{"compound": "Pt2CoPdNi4Si4", "space_group": "Amm2, no. 38", "system": "(001) biaxial strain, ε = +0.5%", "method": "HSE06", "cell volume per atom [A^3/atom]": 12.2}
{"compound": "L12 Ni3Fe", "space_group": "Pm-3m, no. 221", "method": "PET-OMat-S (machine-learned potential)", "cell volume per atom [A^3/atom]": 11.0, "expt.": "volume 11.14 Å³/atom (diffraction)"}
{"compound": "Nb4Mo3Ni2", "space_group": "P-3m1, no. 164", "system": "-1.5% uniaxial strain parallel to [1-100]", "method": "HSE06", "cell volume per atom [A^3/atom]": 15.5}
{"compound": "Cs2MgGeS4", "space_group": "I-42m, no. 121", "method": "HSE06", "cell volume per atom [A^3/atom]": 29.4}